Computed values

CuTlCs2F6 in Fm-3m by r²SCAN+rVV10 -> mean atomic volume 17.8 A^3/atom
ordered NaBr1.5Cl0.5 in R-3m by r2SCAN -> mean atomic volume 29.4 A^3/atom
Na3VS4 in P-421c by PBE -> mean atomic volume 22.5 A^3/atom
CoMn3CsP3 in Pmm2 by r2SCAN -> mean atomic volume 19.8 A^3/atom
WSrKRbO5 in C2/m by r2SCAN -> mean atomic volume 16.6 A^3/atom
Ti2Mg3O7 in P-1 by r2SCAN -> mean atomic volume 11.2 A^3/atom
SnSr2BaSe4 in R-3m by r²SCAN+rVV10 -> mean atomic volume 31.1 A^3/atom
ZnPt2Ni in I4/mmm by r2SCAN -> mean atomic volume 13.7 A^3/atom
RhBa2O4 in I4/mmm by r2SCAN -> mean atomic volume 15.3 A^3/atom
GaLiSiS4 in I-4 by HSEsol -> mean atomic volume 20.2 A^3/atom
SrSbAs in Cmcm by r²SCAN+rVV10 -> mean atomic volume 28.4 A^3/atom
MoNaF6 in C2/m by r²SCAN+U -> mean atomic volume 16.6 A^3/atom; vs experimental value: MoNaF6 (Fm-3m): volume = 17.19 Å³/atom (diffraction)